First-principles data

Crystal & Space group & System & Theory & Remark & Result & experiment \\
\hline
RhCu2Al4 & Cmmm & +1% biaxial strain in the (001) plane & r²SCAN & - & V/N 14 Å3/atom & - \\
cubic lead hafnate & Pm-3m & - & MACE-MPA-0 (machine-learned potential) & - & V/N 14 Å3/atom & PbHfO3 (Pbam): volume 14.12 Å³/atom (diffraction) \\
trigonal Al2 Ga2 N1 P3 & P3m1 & +3% uniaxial strain along [0001] & TASK & - & calculated smallest valence-to-conduction band gap at the same k-point 1.130 eV & - \\
K2ScInO4 & P-6m2 & +2% biaxial strain in the (0001) plane & GGA-PBEsol & doubtful & hole conductivity effective mass (directional harmonic mean) 1.268 m₀ & - \\
chalcopyrite silver aluminum sulfide & - & +1.5% shear strain between [110] and [001] & GW (G₀W₀@PBEsol) & - & calculated energy band gap 3.0 eV & AgAlS2 (I-42d): band gap 3.19 eV (the energy of the direct band-edge exciton, at 300 K, by thermoreflectance spectroscopy, on a single crystal) \\
rhombohedral Hf3 O8 Ti1 & R-3m & at 15 GPa & r²SCAN+rVV10 & - & hole conductivity effective mass (directional harmonic mean) 0.735 m₀ & - \\
orthorhombic Al1 In7 P8 & Amm2 & - & GGA-PBEsol & doubtful & average electronic part of the relative permittivity 10.82; mean long-wavelength refractive index 3.290 & - \\
Sc5GaN6 & C2/m & +3% biaxial strain in the (001) plane, other dimensions held & GGA-PBEsol & - & hole conductivity effective mass (directional harmonic mean) 0.397 m₀; average in-plane stress (tensile positive) 14.05 GPa & - \\